DFT results

FeCr2S4 (space group C2/m, #12), under an applied pressure of 12 GPa; r²SCAN+rVV10; theoretical band gap: 0.00 eV
In4Al2N5As (space group P3m1, #156); HSE06; density of states within about 0.4 eV of the Fermi level: 0.036 states/eV per atom
In2GaAlSbAs2P (space group Cm); rMS-RPBEl; volume: 27.0 Å³/atom
Ba3MgC4N8 (space group R-3m, #166); PET-OMAD-S (machine-learned potential); volume: 17.1 Å³/atom
Nb3Se2 (space group R-3m); HSE06; volume: 18.5 Å³/atom
MgAg2SnTe4 (space group I-4), +1.2% uniaxial strain along [100]; r2SCAN; energy relative to the unstrained cell: 0.341 meV/atom; uniaxial stress, positive in tension: 0.273 GPa
BaAg2S2 (space group P-3m1, #164); HSE06; lattice constant a: 4.397 Å; lattice constant c: 7.235 Å; density: 5.718 g/cm³; mean distance to the nearest neighbour: 2.769 Å; mean distance from Ba to its 6 nearest neighbours: 3.137 Å [experiment: a = 4.386, c = 7.194 Å (diffraction)]
In4PAs2Sb (space group P-42m); r2SCAN; formation energy: -0.32 eV/atom
ZnGa2GeN4 (space group Pm, #6); r2SCAN; mean distance from the Ga site to its 4 nearest neighbours: 1.949 Å
NaMgAsO4 (space group I-4, #82), under an applied pressure of 20 GPa; r2SCAN; lowest optical phonon at the zone centre (negative if imaginary): 206.7 cm⁻¹
B2 NiAl (space group Pm-3m, #221); LDA; density of states within about 0.4 eV of the Fermi level: 0.415 states/eV per atom
CsLuO2 (space group R-3m); SG4; electron effective mass: 0.43 m_e